Task: estimate the HSE12s result for Na2BiInSe4 (space group P2/m).
Answer: calculated band gap Eg 1.29 eV

Task: estimate the PBEsol result for Li2LaYTe4 (space group P2/m).
Answer: calculated band gap Eg 0.82 eV

Q: What does PBEsol give for Ca2Y2AgAuTe6 (space group Amm2) (biaxially strained by +2% in the (001) plane, cell otherwise fixed)?
A: The calculated band gap Eg is 0.66 eV.

Q: What does PBEsol give for RbNaLi2Se2 (space group P4mm) (at the lattice parameters of RbNaLi2S2)?
A: The calculated band gap Eg is 2.09 eV.

Q: What does HSE06 give for zinc-blende SiC (biaxially strained by +1% in the (111) plane)?
A: The calculated band gap Eg is 2.25 eV.
Experimentally, unstrained SiC (3C, F-43m) has a band gap of 2.2 eV (bulk).

Task: estimate the optB86b-vdW result for W2TiC3 (space group Cm).
Answer: calculated band gap Eg 0.00 eV

Task: estimate the PBE0 result for ordered Cd0.5Zn0.5S (space group P-4m2) (at a pressure of 1 GPa).
Answer: calculated band gap Eg 3.17 eV

Task: estimate the B3PW91 result for Fr2LuAgI3Br3 (space group Fmm2).
Answer: calculated band gap Eg 3.78 eV

Task: estimate the HSE06 result for Cu4Si (space group Im-3m).
Answer: calculated band gap Eg 0.00 eV

Q: What does PBE0-1/3 give for tetragonal PbTiO3 (space group P4mm) (strained +3.6% in shear between [100] and [001])?
A: The calculated band gap Eg is 4.37 eV.

Q: What does OFR2 give for FrAgCuPo2 (space group I-4m2)?
A: The calculated band gap Eg is 0.00 eV.

Q: What does HSE06 give for CaMg2CdO4 (space group Cmmm) (-1.5% biaxial strain in the (001) plane)?
A: The calculated band gap Eg is 3.88 eV.

Task: estimate the BLYP result for BaZrN2 (space group P4/nmm).
Answer: calculated band gap Eg 1.22 eV
Experimentally, BaZrN2 (P4/nmm) has a band gap of 1.97 eV (polycrystal, optical absorption edge).

Task: estimate the HSE06 result for LiGaS2 (space group I-42d).
Answer: calculated band gap Eg 4.20 eV
In experiments on LiGaS2 (Pna21), the band gap is 4.15 eV.

Q: What does r2SCAN give for MgCdZnO3 (space group P3m1) (under uniaxial strain of +1.5% in the [1-100] direction)?
A: The calculated band gap Eg is 0.97 eV.

Task: estimate the DD-r2SCANH result for In2AlGaP3As (space group Cm) (biaxially strained by -1% in the (010) plane).
Answer: calculated band gap Eg 1.95 eV

Q: What does DD-RSH-CAM give for Al2Se3 (space group P3m1)?
A: The calculated band gap Eg is 2.48 eV.
Experiment gives Al2Se3 (wurtzite, P63mc) a band gap of 3.1 eV (298 K).

Q: What does r2SCAN give for B3P2Sb (space group P3m1) (biaxially strained by -0.75% in the (0001) plane)?
A: The calculated band gap Eg is 0.32 eV.

Task: estimate the r2SCAN result for ZnGeP2 (space group C222).
Answer: calculated band gap Eg 0.45 eV
Measurements on ZnGeP2 (I-42d) find a band gap of 2.0 eV (single crystal, absorption edge and electroreflectance).

Q: What does PBEsol give for La2PTe (space group R-3m) (at the lattice parameters of La2AsTe)?
A: The calculated band gap Eg is 0.00 eV.

Q: What does DD-RSH-CAM give for La2Se3 (space group R-3c)?
A: The calculated band gap Eg is 3.51 eV.
In experiments on La2Se3 (I-43d), the band gap is 2.3 eV.

Task: estimate the HISS+SOC result for Cu4TiTe4 (space group I-42m).
Answer: calculated band gap Eg 1.56 eV

Task: estimate the r2SCAN+D3(BJ) result for Cu2B2SSe3 (space group C2).
Answer: calculated band gap Eg 1.66 eV

Task: estimate the HSE06 result for InGa4N2As3 (space group R3m) (at 3 GPa).
Answer: calculated band gap Eg 0.00 eV

Q: What does HISS give for 8H-ZnS (space group P63mc)?
A: The calculated band gap Eg is 3.94 eV.
In the lab, it shows a band gap of 3.83 eV (8H).

Q: What does HSE06 give for Ca2AuAl7 (space group P-4m2)?
A: The calculated band gap Eg is 0.00 eV.

Q: What does HSE06 give for ScCu2YO4 (space group P-3m1)?
A: The calculated band gap Eg is 3.74 eV.

Q: What does GAM give for CdZn6Se7 (space group R3m)?
A: The calculated band gap Eg is 1.12 eV.

Q: What does HSE06+D3(BJ) give for NbMo3Se8 (space group P-6m2)?
A: The calculated band gap Eg is 0.00 eV.

Q: What does LDA give for C49 ZrSi2 (at a pressure of 12 GPa)?
A: The calculated band gap Eg is 0.00 eV.
Experimentally, ZrSi2 (Cmcm) at ambient pressure has a band gap of 0 eV (metallic, no gap).

Q: What does HSE06 give for WSTe (space group F-43m)?
A: The calculated band gap Eg is 0.00 eV.

Q: What does PBEsol0 give for Zr2PbGeS6Se2 (space group Cm)?
A: The calculated band gap Eg is 1.64 eV.